DFT results

crystal & symmetry & case & functional & remark & result & experiment \\
\hline
tetragonal WRuN & P4/nmm & - & DFT-r2SCAN & - & lattice constant a 2.815 Å; lattice constant c 8.706 Å & - \\
monoclinic BiSbSe2Te & P2/m & - & DFT (LDA) & without LO-TO splitting & highest zone-center phonon 180 cm⁻¹ & BiSbSe2Te (alloy, R-3m): highest zone-centre phonon = 186.6 cm⁻¹ (5 K, Raman) \\
AgNiIn & I4mm & (100) surface, 4.7 Å film & DFT (LDA) & - & calculated band gap 0.00 eV & - \\
β-CuBr & - & - & DFT-PBE & - & volume 23.5 Å³ per atom & volume = 23.77 Å³/atom (diffraction) \\
trigonal CoRhAl(11-20) surface & P3m1 & 5.4 Å film & revPBE & - & density of states within about 0.2 eV of the Fermi level 1.235 states/eV per atom; spin polarisation near the Fermi level -52.58 %; largest spin moment on one atom 1.616 μB & - \\
rhombohedral Bi2SSeTe & R3m & 2D form, 1 layer & HSE06@PBE & - & calculated band gap 1.52 eV & - \\
orthorhombic Sc2GaN3(100) surface & Cmc21 & 10.7 Å film & DFT-r2SCAN & - & electron affinity 1.70 eV & - \\
K2PtSi2 & P-3m1 & - & DFT-PBE & - & volume 38.3 Å³ per atom & - \\